Crystal  Space group  Theory  Heat of formation [eV per atom]  lab value
TlIO3  #160  r2SCAN  -0.56  formation enthalpy -267.4 kJ/mol, or -0.5542 eV/atom (298.15 K, evaluated thermochemical data)
Sr2ScIrO6  C2/m  r2SCAN  -2.64  -
K3B6O10Br  R3m  r2SCAN  -2.54  -
NaC3H2O3N3·H2O  #2  r2SCAN+rVV10  -0.92  -
Ba3Al2S6  #15  r2SCAN+rVV10  -2.02  -
Li6CuB4O10  #2  r2SCAN  -2.33  -
SrZnCoF6  #163  r2SCAN+U  -3.05  -
x-Ca2SiO4  -  r2SCAN  -3.31  Ca2SiO4 (larnite, P21/c): formation enthalpy -3.4158 eV/atom (298 K)
thiospinel MgCr2S4  -  r2SCAN  -1.25  -
hexagonal La2O3  P-3m1  r2SCAN  -3.68  formation enthalpy -1793.7 kJ/mol (A-type, 298 K)
Ba2SiS4  #11  r2SCAN+rVV10  -1.92  -
Li16Ta2ON8  #148  r2SCAN  -1.06  -
BaCo2F6  #162  r2SCAN+U  -2.96  -
MgMnSi2O6  C2/c  r2SCAN+U  -2.91  -
Sm3MnGaS7  #173  r2SCAN  -1.88  -
VO(PO4)  P4/n  r2SCAN+rVV10  -2.48  VO(PO4) (phase not stated): formation enthalpy -1658.5 kJ/mol, or -2.4556 eV/atom (298 K)
CaMgSiO4 olivine  -  r2SCAN  -3.22  formation enthalpy -2253.1 kJ/mol (monticellite, 298 K)
Ca4Ta2O9  #165  r2SCAN  -3.33  -
TlYSe2  #166  r2SCAN+rVV10  -1.61  -
LiSr2Fe2N3  #15  r2SCAN  -0.70  -
SrMn(BO3)2  #148  r2SCAN+U  -2.65  -
cubic perovskite PbTiO3  -  r2SCAN  -2.51  PbTiO3 (distorted CaTiO3 type, P4mm): formation enthalpy -286.5 kcal/mol (298 K)
Sr7CaRh2O12  #155  r2SCAN  -2.55  -
CdIn2SiAs4  #121  r2SCAN+rVV10  -0.27  -